First-principles data

formula & symmetry & case & theory & remark & result & expt. \\
\hline
CdZn3S3Se & P3m1, #156 & under biaxial strain of +4.5% in the (0001) plane & PBE0@PBE & - & theoretical lowest direct band-gap energy E_dir 3.076 eV & - \\
Pb2SnTiO6 & P4mm & - & PBE & - & elastic constant C13 53.31 GPa; elastic constant C33 52.38 GPa; elastic constant C44 17.28 GPa; Voigt-Reuss-Hill Poisson ratio ν_VRH 0.316; longitudinal acoustic velocity (polycrystalline average) 3.800 km/s; transverse sound velocity v_t of the polycrystalline aggregate 1.972 km/s & - \\
CsLiO & P63/mmc, #194 & - & optB88-vdW & - & V/N 17.9 Å³ per atom & - \\
RbLiBi2O6 & R3, #146 & - & PBEsol & - & V/N 14.2 Å³ per atom & - \\
Pb2SbF & P4/mmm, #123 & same cell size and shape as Ba2SbF & RPBE & - & electronic DOS in a window of about ±0.2 eV centered on the Fermi energy 0.256 states/eV per atom; mean Fermi velocity ⟨v_F⟩ 3.706 10⁵ m/s; G_Hill 8.02 GPa; polycrystalline Young's modulus (Hill) 20.26 GPa; elastic constant C11 24.52 GPa; elastic constant C12 20.17 GPa & - \\
La2O3 & P6/mmm & started as P-62m & PBE & without LO-TO splitting & ω_max(Γ) 554 cm⁻¹ & La2O3 (P-3m1): highest zone-centre phonon 408 cm⁻¹ (single crystal, Raman spectroscopy) \\
ordered Ge1.5Sn1.5N4 & Pm, #6 & - & PBEsol & - & V/N 14.4 Å³ per atom & - \\
TiTa & Cmmm & +1.2% uniaxial strain along [100] & CHGNet 0.3.0 (machine-learned potential) & - & elastic strain energy 0.252 meV/atom; uniaxial stress (+ tensile, − compressive) 0.380 GPa & - \\
Cs2FI & R-3m, #166 & at 3 GPa & MACE-MPA-0 (machine-learned potential) & - & V/N 35.1 Å³ per atom & - \\
InSb (indium(III) antimonide) & Pmmn, #59 & uniaxial [010] strain of -3% & PBE & - & lattice parameter a 5.844 Å; unit-cell edge length b 5.962 Å; unit-cell edge length c 3.258 Å; volumetric mass density 6.921 g/cm^3; average nearest-neighbor distance 3.047 Å; shortest Sb nearest-neighbour distance 3.047 Å & unstrained InSb (cubic, F-43m): density 5.74 g/cm³ (at the melting point) \\
Ti2PdNiSi4 & Pm, #6 & - & PET-OMat-S (machine-learned potential) & - & bulk modulus B_0 143 GPa & - \\
BN & - & sheet & PBE & without LO-TO splitting & ω_max(Γ) 1345 cm⁻¹ & - \\
Fe3C2 & Pnma & - & MACE-MPA-0 (machine-learned potential) & without LO-TO splitting & ω_max(Γ) 490 cm⁻¹ & - \\
GeSi5C5Sn & Pm, #6 & +2% (001) biaxial strain, out-of-plane dimension fixed & r2SCAN & - & theoretical E_g 0.00 eV & - \\
TaNbO5 & Pmc21, #26 & under biaxial strain of -1.2% in the (010) plane & PBEsol & - & elastic strain energy 1.768 meV/atom; average in-plane stress (tensile positive) -1.001 GPa & - \\
Mg3P2 (magnesium phosphide) & P-3m1, #164 & - & PBEsol & - & Debye temperature derived from elastic moduli 446.5 K & - \\
CoGa4 & Im-3m, #229 & - & MACE-MPA-0 (machine-learned potential) & - & ΔH_f -0.20 eV atom⁻¹ & - \\
ScVC2 & R-3m, #166 & under biaxial strain of +1.5% in the (0001) plane & r2SCAN+rVV10 & - & electronic DOS in a window of about ±0.2 eV centered on the Fermi energy 0.199 states/eV per atom; mean Fermi velocity ⟨v_F⟩ 4.300 10⁵ m/s & - \\
TaVO5 & P2/m, #10 & at 20 GPa & PBEsol & - & lattice parameter a 3.615 Å; unit-cell edge length b 3.517 Å; unit-cell edge length c 12.20 Å; volumetric mass density 6.771 g/cm^3; average nearest-neighbor distance 1.808 Å; shortest V nearest-neighbour distance 1.729 Å & - \\
rocksalt strontium sulphide & - & - & revPBE & - & theoretical lowest direct band-gap energy E_dir 3.328 eV & smallest direct gap 4.83 eV (NaCl type, single crystal, 2 K, direct gap at X point) \\
Ni & Fm-3m & +0.75% biaxial strain in the (001) plane & PBE & - & net spin moment 0.66 μ_B/atom & unstrained Ni (Fm-3m): saturation moment per atom 0.6 μB (bulk value) \\
Cu4WO4 & I4/mmm, #139 & - & r2SCAN & doubtful & directional harmonic mean hole mass ⟨1/m_h*⟩⁻¹ 0.210 m₀ & - \\
HfTe2 (hafnium ditelluride) & P-3m1, #164 & - & PBE+D3(BJ) & - & V/N 28.7 Å³ per atom & - \\
SrNi3As & P4/nmm, #129 & - & PBE & - & largest local spin magnetic moment μ_spin 0.000 Bohr magnetons & - \\
NbPt2 & Immm, #71 & - & PBEsol & - & electronic DOS in a window of about ±0.2 eV centered on the Fermi energy 0.529 states/eV per atom; mean Fermi velocity ⟨v_F⟩ 6.289 10⁵ m/s & - \\
rutile molybdenum dioxide & - & - & PBE & - & net spin moment 0.66 μ_B/atom & - \\
WB4 (tungsten tetraboride) & Immm, #71 & under biaxial strain of -1.5% in the (001) plane & PBEsol & - & longest center-to-vertex distance in the B coordination polyhedron 1.923 Å; out-of-plane strain normal to (001) 0.335 % & - \\
GeSe (germanium monoselenide) & - & two-dimensional crystal & r2SCAN & - & effective mass of electrons 0.18 m₀ & - \\
LiH2OCl & Cmcm & -0.75% biaxial strain in the (100) plane & r2SCAN & - & elastic strain energy 0.231 meV/atom; average in-plane stress (tensile positive) -0.450 GPa & - \\
RuNiCuAl2 & I4mm, #107 & - & PBE & - & ΔH_f -0.29 eV atom⁻¹ & - \\
TiTa5C6 & P-3m1, #164 & - & PBE & - & electronic DOS in a window of about ±0.4 eV centered on the Fermi energy 0.307 states/eV per atom & - \\
TaPtS4 & P2/m, #10 & - & rev-vdW-DF2 & - & ΔH_f -0.77 eV atom⁻¹ & - \\